DFT results

NbW in Pm-3m by revPBE → computed band gap 0.0 eV
cubic boron monophosphide, +1% [111] uniaxial strain by hybrid DFT (HSE06) → computed band gap 2.0 eV; vs expt.: unstrained BP (F-43m): band gap = 2.1 eV
half-Heusler LuNiSb by PBE0 → computed band gap 1.1 eV
α-GeTe in R3m, -3% uniaxial strain along [1-100] by PBEsol0 → computed band gap 1.0 eV; vs expt.: unstrained GeTe (distorted rock salt, R3m): band gap = 0.6 eV
fluorite-type strontium dichloride, -1% biaxial strain parallel to (110) by PBE0@PBE → computed band gap 7.5 eV; vs expt.: unstrained SrCl2 (Fm-3m): band gap = 7.5 eV (Cl K and L2)
B2PSb in P-4m2 by GW (G₀W₀@PBEsol) → computed band gap 1.1 eV
rock salt calcia, +1.6% [111] uniaxial strain by PBE0@PBE → computed band gap 6.3 eV; vs expt.: unstrained CaO (Fm-3m): band gap = 7.0 eV
Rb2PdC2 in P-3m1, on the lattice of K2PdC2 by revPBE → computed band gap 1.8 eV; vs expt.: Rb2PdC2 (P-3m1): optical gap = 2.77 eV (at the absorption edge's inflection point, at an unstated temperature, by diffuse reflectance, on a powder)
zinc blende boron nitride by PBE+D3(BJ) → computed band gap 4.5 eV; vs expt.: band gap = 6.0 eV (cubic)
HfPtSi in F-43m, -1.2% biaxial strain parallel to (001) by GW (G₀W₀@PBE) → computed band gap 1.7 eV
B1 titanium(IV) carbide by PW91 → computed band gap 0.0 eV
tetragonal rutile tin(IV) oxide, starting from orthorhombic Pnnm by LDA (VWN) → computed band gap 0.8 eV; vs expt.: band gap = 3.5 eV (rutile)
BeZnSeTe in R3m by RPBE → computed band gap 1.7 eV
PtCu3 in Pm-3m, at 1.5 GPa by DFT-PBE → computed band gap 0.0 eV; vs expt.: PtCu3 (ordered L1_2, Pm-3m) at ambient pressure: band gap = 0 eV (metallic, no gap)
GeSi3 in P-4m2, -2.4% biaxial strain parallel to (001) by GFN1-xTB (tight binding) → computed band gap 0.0 eV
TiNbN2 in P-6m2 by DFT-PBEsol → computed band gap 0.0 eV
Al2BSb3 in I-4m2 by HSE06@PBE → computed band gap 0.7 eV
CdZnSe2 in P-4m2, uniaxial ε_[001] = -3%, ε⊥ = 0 by HSE06@PBE → computed band gap 1.9 eV; vs expt.: unstrained CdZnSe2 (alloy, F-43m): band gap = 2.1 eV (experimental value quoted from Adachi's 2009 compilation)
rock salt calcium monosulfide in Fm-3m, +2.4% [001] uniaxial strain by HSE06@PBE → computed band gap 3.5 eV; vs expt.: unstrained CaS (Fm-3m): band gap = 4.4 eV (indirect)
LiLuO2 in I41/amd by DFT-PBEsol → computed band gap 3.9 eV
hexagonal zinc(II) sulfide, -2% [0001] uniaxial strain by DFT-PBEsol → computed band gap 2.2 eV; vs expt.: unstrained ZnS (2H, P63mc): band gap = 3.91 eV (2 K, gap at Gamma)
silver subfluoride (Ag2F) in P-3m1, uniaxial ε_[1-100] = +2%, ε⊥ = 0 by DFT-PBE → computed band gap 0.0 eV; vs expt.: unstrained Ag2F (hexagonal, P-3m1): band gap = 0 eV (a metal, no gap)
yttrium nickel borocarbide (YNi2B2C) in I4/mmm, -2% biaxial strain parallel to (001) by DFT-PBE → computed band gap 0.0 eV; vs expt.: unstrained YNi2B2C (I4/mmm): band gap = 0 eV (a metal, no gap)
θ-tantalum(III) nitride by LDA (VWN) → computed band gap 0.0 eV; vs expt.: TaN (ε, hexagonal, P-62m): band gap = 0 eV (a metal, no gap)
copper (Cu) in Fm-3m, +1% [111] uniaxial strain by DFT-PBEsol → computed band gap 0.0 eV; vs expt.: unstrained Cu (Fm-3m): band gap = 0 eV (a metal, no gap)
ScY2AlN4 in Cmmm, fixed ScIn2AlN4 cell by PBE0 → computed band gap 1.9 eV
antifluorite Li2Se in Fm-3m, +1% biaxial strain in the (001) plane by GW (G₀W₀@PBEsol) → computed band gap 4.3 eV
anhydrite II (anhydrous calcium sulfate) by HSE06+D3(BJ) → computed band gap 8.1 eV
CaCuO2 in P4/mmm, at a pressure of 20 GPa by DFT (r2SCAN) → computed band gap 0.0 eV; vs expt.: CaCuO2 (P4/mmm) at ambient pressure: band gap = 1.5 eV
cubic strontium difluoride in Fm-3m, (110) biaxial strain, ε∥ = +1.5%, ε⊥ = 0 by GW (G₀W₀@PBEsol) → computed band gap 10.1 eV
BaBe2N2 in I4/mcm by DFT-PBEsol → computed band gap 1.2 eV
antiperovskite potassium auride oxide, -0.5% biaxial strain parallel to (001) by DFT (r2SCAN) → computed band gap 0.7 eV